[PBEsol] Na3SbS4 (I-43m) (remark: without LO-TO splitting): highest-frequency Γ mode without LO–TO splitting = 369 cm⁻¹
[LDA] NbNi2Pt3Al2 (P3m1): D(E) averaged from about 0.2 eV below to about 0.2 eV above EF = 0.531 states/eV per atom
[PET-MAD-S 1.6 (machine-learned potential)] Pb4ZnSeTe4 (R3m) (remark: without LO-TO splitting): highest-frequency Γ mode without LO–TO splitting = 143 cm⁻¹
[PBEsol] Li2MgCl4 (Cmmm) (remark: doubtful): harmonic average of the effective mass of holes over crystal directions = 1.461 m₀
[HSE06] Au2TaSe (R-3m): D(E) averaged from about 0.2 eV below to about 0.2 eV above EF = 0.384 states/eV per atom, average Fermi velocity = 4.962 10⁵ m/s
[HSE06] NaCdF3 (Pm-3m): calculated band gap = 4.50 eV
[HSE06] Zn3In2Se6 (R3): electron effective mass = 0.15 m₀
[PBEsol] CoNiPt2 (Pmm2): mean atomic volume = 12.9 Å³/atom
[r2SCAN] PbSnZn2Te4 (C2/m): D(E) averaged from about 0.2 eV below to about 0.2 eV above EF = 0.210 states/eV per atom
[LDA] α-oxygen, [010] axis strained by +2%, remaining dimensions unchanged (remark: doubtful: a control may not isolate what it is meant to, or may not be quite as described): calculated band gap = 1.34 eV
[rev-vdW-DF2] H2AlCl5 (P1): mean atomic volume = 22.7 Å³/atom
[MACE-MPA-0 (machine-learned potential)] TaPtSi (Pnma), +0.75% biaxial strain in the (001) plane: mean atomic volume = 15.2 Å³/atom
[PBEsol] ZnBi2O6 (C2): D(E) averaged from about 0.2 eV below to about 0.2 eV above EF = 0.198 states/eV per atom
[PBEsol] Nb6MnMg (Pm-3): longitudinal acoustic velocity (polycrystalline average) = 5.670 km s⁻¹, polycrystalline transverse sound velocity = 2.752 km s⁻¹, Debye temperature from elastic wave velocities = 359.9 K
[GAM] Mn2CrSnS6 (R3): D(E) averaged from about 0.2 eV below to about 0.2 eV above EF = 0.277 states/eV per atom, spin polarization ratio near the Fermi energy = 94.19 %, maximum site-projected spin moment = 4.224 Bohr magnetons
[LDA] MgPtGa (P-6m2): D(E) averaged from about 0.2 eV below to about 0.2 eV above EF = 0.316 states/eV per atom, average Fermi velocity = 7.658 10⁵ m/s, E − E(I4mm) = -27.35 meV/atom
[r2SCAN] Ti3Pd2NiGa2Al (Amm2): mass per unit volume = 7.209 g/cm^3, nearest-neighbor distance averaged over all atoms = 2.557 Å, a = 3.076 Å, b lattice parameter = 12.31 Å, c lattice constant = 7.077 Å, average distance from the Pd site to its 11 nearest neighbors = 2.751 Å
[PBEsol] Cr3NbV2N6 (P3m1) (remark: doubtful): D(E) averaged from about 0.4 eV below to about 0.4 eV above EF = 0.619 states/eV per atom, spin polarization ratio near the Fermi energy = -1.51 %, maximum site-projected spin moment = 2.268 Bohr magnetons
[HSE06+D3(BJ)] C4H6Cl10Si4 (P-1), at 8 GPa: electron effective mass = 0.91 m₀
[r2SCAN] LiHf3O6 (Cm): average distance from the Hf site to its 6 nearest neighbors = 2.110 Å
[LDA] CsAgS3 (C2/c) (remark: doubtful: it includes the strain energy of another functional's geometry): formation enthalpy = -0.57 eV per atom
[PBEsol+U+SOC] 1T-Lu2CCl2: calculated band gap = 0.80 eV
[WC] Ag3In2Sn3 (R-3m): D(E) averaged from about 0.2 eV below to about 0.2 eV above EF = 0.334 states/eV per atom
[r2SCAN] Mg2Sc2Pt3 (R-3m), ε_biax = +3% in the (0001) plane, all other strains zero: nearest-neighbor distance averaged over all atoms = 2.720 Å, shortest Pt–neighbor distance in the first coordination shell = 2.707 Å, maximum distance from Pt to its first-shell neighbors = 3.195 Å
[r2SCAN] CuFeO2 (P63/mmc), spins up-up-down-down (remark: doubtful: it relaxed to a cell whose proportions differ from the given one's by over 8%): net magnetization = 0.00 μB/atom [experiment: CuFeO2 (delafossite, rhombohedral, R-3m): saturation moment per atom 1.25 μB (powder, in a saturating field, 8 K, pulsed-field magnetization)]
[rVV10] C10H22MgN4O16P4 (P-1), at 4 GPa (remark: doubtful): electron effective mass = 6.17 m₀
[HSE06] Zr6GeP2 (P-62m): D(E) averaged from about 0.2 eV below to about 0.2 eV above EF = 0.224 states/eV per atom
[HSE06+D3] C6H4BrNO (P2_1/c), under 4 GPa: a = 14.60 Å, b lattice parameter = 5.910 Å, c lattice constant = 6.100 Å, mass per unit volume = 2.369 g/cm^3, nearest-neighbor distance averaged over all atoms = 1.209 Å, shortest N–neighbor distance in the first coordination shell = 1.303 Å [experiment: C6H4BrNO (P21/c): a = 15.06 Å (290 K, X-ray diffraction, on the paper's own axes)]
[LDA] W2CoAl3 (R-3m), (0001)-plane biaxial strain: +3%: calculated band gap = 0.00 eV
[r2SCAN] Pb6CdSTe6 (R3m), (0001)-plane biaxial strain: -1%: mean atomic volume = 32.3 Å³/atom
[LDA] RhSnTe (P21/c) (remark: doubtful: it includes the strain energy of another functional's geometry): formation enthalpy = -0.52 eV per atom
[r2SCAN+D3(BJ)-ATM] Sn2C3 (Imma): formation enthalpy = 1.05 eV per atom